Computed values

[DFT (r2SCAN)] hexagonal strontium zinc silicide (SrZnSi) (No. 194): D(E) averaged from about 0.2 eV below to about 0.2 eV above EF = 0.176 states/eV per atom
[DFT (r2SCAN)] tetragonal intermetallic Mn2CoAl3 (No. 123), germanium atom occupying an aluminum lattice site (12-fold site), site fraction 1/12: D(E) averaged from about 0.4 eV below to about 0.4 eV above EF = 0.432 states/eV per atom, DOS spin polarization near EF = -21.55 %, net magnetic moment of the simulation cell (spin only) = 20.81 Bohr magnetons, maximum spin magnetic moment on a single atom = 2.889 Bohr magnetons
[DFT (r2SCAN)] AuAg2In (I4/mmm), (100) surface, 4.1 Å film: mean nearest-neighbour distance = 2.828 angstrom, z_max − z_min of the slab's atomic positions = 2.734 angstrom, minimum interatomic distance = 2.825 angstrom
[PBEsol+U] chalcopyrite MgSiAs2: calculated maximum bandgap in the neighbourhood of the Fermi energy = 1.101 eV, calculated energy separation between the highest filled and lowest empty states = 1.101 eV; vs lab value: band gap 1.83 eV